Calculated properties

## Ca2HfMnBi4 (space group P-4m2, #115)
SevenNet-0 (machine-learned potential) results
B_0: 43 GPa

## WReO6 (space group P4/mmm, #123)
PET-OMat-S (machine-learned potential) results
B_0: 226 GPa

## Rb2PtC2 (space group P-3m1, #164)
SevenNet-0 (machine-learned potential) results
B_0: 28 GPa

## Bi2RuFeO6 (space group R3)
PET-OMat-S (machine-learned potential) results
B_0: 103 GPa

## zinc-blende AlP (space group F-43m)
GFN1-xTB (tight binding) results
B_0: 71 GPa
measured: bulk modulus 95 GPa

## PbSe (space group Fm-3m), on the lattice of PbS
PET-OMat-S (machine-learned potential) results
B_0: 67 GPa
measured: unstrained PbSe (cubic, Fm-3m): bulk modulus 47.7 GPa (from elastic constants)

## CsCl-type PdLi (space group Pm-3m, #221)
PBEsol results
B_0: 84 GPa

## ScN (space group P6_3mc, #186), keeping the InN lattice
PBE results
B_0: 91 GPa
measured: ScN (Fm-3m): bulk modulus 221 GPa (powder, synchrotron XRD in a diamond anvil cell to 53.9 GPa)

## SiSn (space group Imm2, #44)
SevenNet-0 (machine-learned potential) results
B_0: 54 GPa

## SnGe2Si3N8 (space group Pm, #6)
PET-OMAD-S (machine-learned potential) results
B_0: 151 GPa

## AlAgCu (space group Imma, #74)
PET-MAD-S 1.6 (machine-learned potential) results
B_0: 98 GPa

## Ga2Al2SbAs3 (space group R3m, #160)
GFN1-xTB (tight binding) results
B_0: 60 GPa

## 2H-Ag, initial structure: hcp
PBEsol results
B_0: 119 GPa
measured: Ag (Fm-3m): bulk modulus 101 GPa

## cubic ZrC
PBEsol results
B_0: 237 GPa
measured: bulk modulus 223 GPa (cubic, polycrystal, 293 K)

## Cs4TiSnCl12 (space group P4/mmm, #123)
PET-MAD-S 1.6 (machine-learned potential) results
B_0: 11 GPa

## InI (space group Cmcm, #63)
LDA results
B_0: 25 GPa

## Fe4PtNi3 (space group I4/mmm)
EAM (force field) results
B_0: 159 GPa

## Ni (space group Fm-3m)
LDA results
B_0: 260 GPa
measured: bulk modulus 188 GPa (fcc, 0 K)

## TaNbC2 (space group P4/mmm, #123)
r2SCAN results
B_0: 326 GPa

## Mo
PBEsol results
B_0: 278 GPa
measured: bulk modulus 261 GPa (293 K)

## Cd2AsI (space group P3m1, #156)
PBE+D3(BJ) results
B_0: 27 GPa

## In3PAs2 (space group I-4m2, #119)
PBE results
B_0: 52 GPa

## WMo3 (space group P4/mmm, #123)
EAM (force field) results
B_0: 295 GPa

## TiS2 (space group I-42d, #122)
MACE-MPA-0 (machine-learned potential) results
B_0: 13 GPa
measured: TiS2 (P-3m1): bulk modulus 45.9 GPa